Calculated properties

triclinic potassium tribromide (KBr$_{3}$) (space group P$\bar{1}$) by DFT-LDA => volume 33 Å³/atom
monoclinic Sr$_{3}$BaAsSe$_{2}$I (space group Pm) by DFT (PBEsol) => longitudinal speed of sound in a polycrystal 3.760 km/s, transverse speed of sound in a polycrystal 2.166 km/s, elastic Debye temperature 223.0 K
monoclinic Pd$_{3}$Si (space group C2/m) by PET-MAD-S 1.6 (machine-learned potential) => elastic Debye temperature 297.0 K
MoSi2-type PdTi$_{2}$ (space group I4/mmm) by r2SCAN+SOC => density of states within about 0.2 eV of the Fermi level 0.580 states/eV per atom, mean Fermi velocity 4.432 10⁵ m/s
triclinic ZrRbKClI$_{3}$Br$_{2}$ (space group P1) by PBE0 => volume 40 Å³/atom
tetragonal PdTa (space group P4/nmm), +3% biaxial strain in the (001) plane by PET-OMat-S (machine-learned potential) => volume 17 Å³/atom
tetragonal In$_{4}$AuPd (space group P4/mmm) by DFT (PBEsol) (remark: without LO-TO splitting) => top optical phonon 166 cm-1
tetragonal SnCdAg$_{2}$Te$_{4}$ (space group I$\bar{4}$2m) by DFT (PBEsol) => volume 33 Å³/atom
tetragonal IrCoNb$_{2}$ (space group P4/mmm) by r2SCAN meta-GGA => lattice constant a 2.811 Å, lattice constant c 3.778 Å, density 12.15 g/cm³, mean distance to the nearest neighbour 2.742 Å, mean distance from Ir to its 12 nearest neighbours 2.765 Å, mean distance from Co to its 12 nearest neighbours 2.765 Å
tetragonal ordered PbSe$_{0.5}$Te$_{0.5}$ (space group P4/nmm), +2.4% biaxial strain in the (001) plane by DFT (PBEsol) => lowest optical phonon at the zone centre (negative if imaginary) -50.85 cm⁻¹
triclinic ordered CaAl$_{3.5}$Ga$_{0.5}$O$_{7}$ (space group P1) by DFT-LDA (remark: doubtful: it includes the strain energy of another functional's geometry) => energy of mixing from CaGa4O7 and CaAl4O7 in the C2/c structure 1.213 meV/atom
Nb2BAs (space group P63/mmc) by r2SCAN meta-GGA => resistivity from phonons at 300 K (in the basal plane) 45.19 μΩ cm, resistivity from phonons at 300 K (along c) 20.18 μΩ cm, electron-phonon coupling constant λ 0.336, electrons' mean free path at 300 K 8.371 nm
cubic IrAsSe (space group P2$_{1}$3) by DFT (PBEsol) => static permittivity 22
tetragonal AuNi$_{2}$Pt$_{3}$ (space group P4/mmm), at 2.5 GPa by DFT (PBEsol) => volume 14 Å³/atom
pseudobrookite TiSc$_{2}$O$_{5}$ by PET-OMat-S (machine-learned potential) => lowest optical phonon at the zone centre (negative if imaginary) 97.93 cm⁻¹, mean lattice thermal conductivity at 300 K 6.824 W/(m K), mean lattice thermal conductivity at 300 K with a single isotope of each element 6.832 W/(m K)
cubic BiAlBa$_{2}$O$_{6}$ (space group Fm$\bar{3}$m) by DFT-LDA => volume 13 Å³/atom
trigonal AlGa$_{2}$NAs$_{2}$ (space group P3m1), on the lattice of In2AlNAs2 by DFT (PBEsol) (remark: without LO-TO splitting) => top optical phonon 509 cm-1
orthorhombic MnNb$_{5}$ (space group Cmmm) by revTPSS => density of states within about 0.2 eV of the Fermi level 0.971 states/eV per atom
tetragonal AgBaO$_{2}$ (space group P4/mmm) by MACE-MPA-0 (machine-learned potential) => volume 18 Å³/atom
chalcopyrite AgGaS2 (space group I-42d) by r2SCAN meta-GGA => lowest optical phonon at the zone centre (negative if imaginary) 34.43 cm⁻¹
trigonal GaCo$_{2}$Ge$_{2}$ (space group P$\bar{3}$m1) by PBEsol+DMFT => largest lasting moment of a d shell in the paramagnet 0.071 μB, largest instantaneous moment of a d shell 1.344 μB, mass enhancement of the quasiparticles 1.273
trigonal AlGa$_{5}$PAs$_{5}$ (space group P3m1) by r2SCAN meta-GGA => hole mass (harmonic mean over directions) 0.186 m_e
cubic IrGe (space group P2$_{1}$3) by MACE-MPA-0 (machine-learned potential) => volume 15 Å³/atom; vs lab value: IrGe (Pnma): volume 15.37 Å³/atom (diffraction)
AlSe (space group C2/m) by HSE06+D3(BJ) => calculated band gap 2.0 eV
orthorhombic PtBa$_{2}$O$_{4}$ (space group Cmmm) by HSE06 hybrid DFT => density 6.583 g/cm³, mean distance to the nearest neighbour 2.231 Å, lattice constant a 7.981 Å, lattice constant b 10.00 Å, lattice constant c 3.373 Å, mean distance from the Ba site to its 6 nearest neighbours 2.636 Å
A15 IrNb$_{3}$ by PET-MAD-S 1.6 (machine-learned potential) => volume 17 Å³/atom; vs lab value: volume 16.89 Å³/atom (diffraction)
hexagonal ordered CaZnSi$_{0.5}$Ge$_{0.5}$ (space group P$\bar{6}$m2) by MS0 => volume 21 Å³/atom
Ag2Hg2Sc2TeS5 (space group P1) by PET-OMAD-S (machine-learned potential) (remark: without LO-TO splitting) => top optical phonon 357 cm-1
rhombohedral GeSb$_{3}$ (space group R$\bar{3}$m) by r2SCAN meta-GGA (remark: doubtful) => density of states within about 0.4 eV of the Fermi level 0.328 states/eV per atom, energy of mixing from Sb and Ge in the R-3m structure 14.86 meV/atom
Ba3Zr2SnO9 (space group P-3m1) by DFT (PBEsol) (remark: without LO-TO splitting) => top optical phonon 781 cm-1
trigonal B$_{6}$P$_{2}$AsSb$_{3}$ (space group P3m1) by DFT (PBEsol) => energy of formation 0.2 eV/atom
hexagonal InVTiC (space group P$\bar{6}$m2) by PET-OMAD-S (machine-learned potential) => lowest optical phonon at the zone centre (negative if imaginary) 65.86 cm⁻¹